Calculated properties

At the DFT-HSE06 level, Cs2 I6 Na1 Pr1 (Fm-3m, No. 225) (remark: 4f levels left out) shows a calculated bandgap of 4.0 eV.

According to DFT-HSE06, Br4 Hg1 K2 (Pbam, No. 55) has a calculated bandgap of 2.9 eV.

According to DFT-r2SCAN, chalcopyrite CuBS2 has a calculated bandgap of 2.0 eV. As measured, CuBS2 (I-42d) has an optical gap of 3.61 eV (at an unstated temperature, by diffuse reflectance, on a powder).

At the r2SCANh level, cotunnite-type PbF2 shows a calculated bandgap of 5.5 eV. In experiments on PbF2 (phase not stated), the band gap is 5.8 eV (300 K).

According to r2SCAN+U, Be2 Co1 Cr1 O4 (R-3m, No. 166) has a calculated bandgap of 1.3 eV.

At the DFT-PBE level, B4 Si1 V4 (Immm, No. 71) shows a calculated bandgap of 0.0 eV.

At the DFT-HSE06 level, Ar2 F6 P1 Tl1 (P4/mbm, No. 127) shows a calculated bandgap of 7.2 eV.

At the DFT-HSE06 level, Na3PSe4 (P-421c) shows a calculated bandgap of 2.1 eV.

According to DFT-HSE06, N4 Na2 W1 Zr1 (I-4, No. 82) has a calculated bandgap of 3.7 eV.

According to DFT-r2SCAN, Bi2 Ca1 Li2 Yb1 (P-3m1, No. 164) has a calculated bandgap of 0.0 eV.

At the r2SCAN+rVV10 level, orthorhombic CsPbBr3 (Pnma, No. 62) shows a calculated bandgap of 3.6 eV.

According to r2SCAN+D3, SiH4 (I-43m) has a calculated bandgap of 7.3 eV.

According to DFT-r2SCAN, Ba2 N2 Rh1 (I4/mmm, No. 139) has a calculated bandgap of 0.0 eV.

At the r2SCANh level, Ra2TeF2 (P4/mmm) shows a calculated bandgap of 2.7 eV.

At the DFT-HSE06 level, I1 Nb1 S1 (F-43m, No. 216) shows a calculated bandgap of 1.1 eV.

According to DFT-HSE06, Cr1 F5 Zn1 (C2/c, No. 15) has a calculated bandgap of 5.3 eV.

At the DFT-HSE06 level, Ag2 I4 Zn1 (I-4, No. 82) shows a calculated bandgap of 3.2 eV.

At the DFT-r2SCAN level, N2 V1 (I4/mcm, No. 140) shows a calculated bandgap of 0.0 eV.

According to DFT-r2SCAN, Mg1 N2 Na2 Zn1 (P-4m2, No. 115) has a calculated bandgap of 0.9 eV.

According to r2SCAN+U, Co2 H3 O9 P3 Pb1 (R3m, No. 160) has a calculated bandgap of 3.5 eV.

According to DFT-HSE06, PtO2 (C2/m) has a calculated bandgap of 2.1 eV. In the lab, PtO2 (P-3m1) shows a band gap of 1.3 eV (film, optical).

At the DFT-HSE06 level, Mo3 Rb1 Te3 (P63/m, No. 176) shows a calculated bandgap of 0.0 eV.

At the DFT-HSE06 level, marshite (CuI) shows a calculated bandgap of 2.7 eV. Experimentally, it has a band gap of 2.95 eV.

According to DFT-HSE06, N2 Sr1 (I4/mmm, No. 139) has a calculated bandgap of 0.9 eV.

At the r2SCAN+D4 level, Br2 Ge1 H3 N1 (P21/m, No. 11) shows a calculated bandgap of 3.3 eV.

According to r2SCAN+rVV10, Ce1 Hg1 Rb1 Se3 (Cmcm, No. 63) has a calculated bandgap of 0.5 eV.

At the DFT-HSE06 level, TlSbO3 (P-31c) shows a calculated bandgap of 3.2 eV.

At the DFT-r2SCAN level, La3Rh3Sb4 (I-43d) shows a calculated bandgap of 0.0 eV.

According to DFT-HSE06, alpha-BaCu2Se2 has a calculated bandgap of 1.8 eV. Measurements on BaCu2Se2 (Pnma) find a band gap of 1.63 eV (diffuse reflectance).

According to DFT-HSE06, Ag1 Cl5 Li4 (I-4, No. 82) has a calculated bandgap of 5.5 eV.

At the DFT-PBE level, Au1 Bi1 Na2 (Cmcm, No. 63) shows a calculated bandgap of 0.3 eV.

At the HSEsol level, Li4TiS4 (P-43m) shows a calculated bandgap of 3.6 eV.